Calculated properties

## cubic BAs (F-43m)
BLYP results
volume: 14.4 Å³/atom
measured: volume = 13.63 Å³/atom (diffraction)